Calculated properties

antifluorite Mg$_{2}$Pb, +3% uniaxial strain along [001] by r2SCAN meta-GGA (remark: doubtful: so small a gap may close between the k-points) => computed band-gap energy 0.0 eV
GeSi2N4 [Cc] by r2SCAN meta-GGA => computed band-gap energy 4.0 eV
ZrBr$_{4}$ [P2/c], +3% biaxial strain in the (001) plane by GLLB-SC => computed band-gap energy 4.8 eV
GeSi$_{5}$ [I$\bar{4}$m2], -1.5% biaxial strain in the (110) plane, other dimensions held by GW (G0W0@PBE) => computed band-gap energy 0.9 eV
KLaSn2O6 [P4/mmm] by DFT (PBE) => computed band-gap energy 0.7 eV
GeS, 2D sheet, on the lattice of GeSe by PBE+SOC => computed band-gap energy 1.6 eV
ordered Sn$_{0.5}$Si$_{0.5}$O$_{2}$ [Cmmm] by revTPSS => computed band-gap energy 2.2 eV
CdGeAs$_{2}$ [Amm2], -1% biaxial strain in the (001) plane by DFT (PBE) => computed band-gap energy 0.0 eV [experiment: unstrained CdGeAs2 (I-42d): band gap 0.57 eV]
ordered Si$_{0.5}$Ge$_{0.375}$Sn$_{0.125}$ [Pm], +1.5% biaxial strain in the (100) plane by DFT (PBE) => computed band-gap energy 0.0 eV
GeSiN$_{2}$O [Cm], +1.5% biaxial strain in the (001) plane by DFT-LDA => computed band-gap energy 3.5 eV
CdSnS$_{2}$ [R$\bar{3}$m] by PBE0 => computed band-gap energy 1.3 eV
Cd$_{2}$HgZnS$_{4}$ [P3m1], -3% uniaxial strain along [11-20] by GW (G0W0@PBE) => computed band-gap energy 1.2 eV
SnSi$_{5}$ [P2$_{1}$/m], +1% biaxial strain in the (001) plane by HSE03 => computed band-gap energy 0.7 eV
beta-BiI by r²SCAN0 => computed band-gap energy 2.0 eV [experiment: band gap 0.09 eV (ARPES)]
CuGaSSe [Cc], +1.5% biaxial strain in the (001) plane by HSE06+D3(BJ)-ATM => computed band-gap energy 1.5 eV [experiment: unstrained CuGaSSe (I-42d): band gap 2.08 eV (experimental value quoted from Samanta)]
Zn$_{4}$ZrSb$_{2}$As$_{2}$ [P4/mmm], -1.5% biaxial strain in the (001) plane by DFT (PBE) => computed band-gap energy 0.0 eV
boron carbide (B$_{13}$C$_{2}$), +1.5% biaxial strain in the (10-10) plane by r2SCAN meta-GGA => computed band-gap energy 0.0 eV
ordered Sn$_{0.5}$Ge$_{0.5}$ [R$\bar{3}$m], +2.25% uniaxial strain along [11-20], other dimensions held by DFT (PBE) => computed band-gap energy 0.0 eV
SrCd$_{3}$Se$_{4}$ [Pm$\bar{3}$m] by DFT (PBE) => computed band-gap energy 0.0 eV
Ga$_{2}$AlAs$_{3}$ [I$\bar{4}$m2] by HSE06@PBE => computed band-gap energy 1.6 eV
GaYN2 [P3m1] by HSE06@PBE => computed band-gap energy 1.8 eV
NbOS [Cmmm], at 8 GPa by r2SCAN meta-GGA => computed band-gap energy 0.0 eV
CaCdF$_{4}$ [P4/nmm] by HSE06@PBE => computed band-gap energy 4.1 eV
MoN [P6$_{3}$/mmc], on the lattice of NbN by optB88-vdW => computed band-gap energy 0.0 eV [experiment: unstrained MoN (phase not stated): band gap 0 eV (a metal, no gap)]